| compound | symmetry | case | method | remark | atomic volume [Å^3/atom] | experimental value |
|---|---|---|---|---|---|---|
| orthorhombic Sr4Li3Sn | Pmm2 | - | r²SCAN | doubtful: the cell isn't fully relaxed | 37.9 | - |
| orthorhombic Ti5NbRu6 | Immm | - | PBEsol | - | 14.4 | - |
| WMoS4 | P-6m2 | P-6m2 order with 0% unlike pairs | r2SCAN+D3(BJ) | - | 17.9 | - |
| cubic Cs2TlAlCl6 | Fm-3m | under biaxial strain of -1.5% in the (111) plane | PET-OMat-S+D3(BJ) (machine-learned potential) | - | 30.8 | - |
| orthorhombic Cs4Au2PSb | Amm2 | - | TPSS | - | 39.4 | - |
| hexagonal EuPt | P63/mmc | - | HISS | - | 26.8 | - |
| trigonal Cr2PdTe6 | P-31m | at a pressure of 2 GPa | PET-OMat-S (machine-learned potential) | - | 24.9 | - |
| In3AlN3P | P3m1 | - | r²SCAN | - | 16.4 | - |
| trigonal RuCoPt2Al6 | P3m1 | - | r²SCAN | - | 15.1 | - |
| WNi8 | I4/mmm | -1.2% uniaxial strain along [100] | N12 | - | 10.8 | - |
| tetragonal FeZn2InN | P4/mmm | - | PBEsol | not the ground state | 13.7 | - |
| orthorhombic Ca2SnO4 | Pbam | - | PBEsol | - | 12.9 | volume = 13.02 Å³/atom (diffraction) |
| θ-Al2O3 | - | - | PBEsol | - | 9.4 | volume = 9.37 Å³/atom (diffraction) |
| tetragonal TiPd2 | I4/mmm | at a pressure of 5 GPa | AM05 | - | 14.5 | - |
| monoclinic Nb3Ni2AgAl15 | Cm | - | r²SCAN | - | 15.8 | - |
| rhombohedral TiNBr | R-3m | - | r2SCAN+rVV10 | - | 16.2 | TiNBr (Pmmn): volume = 18.26 Å³/atom (diffraction) |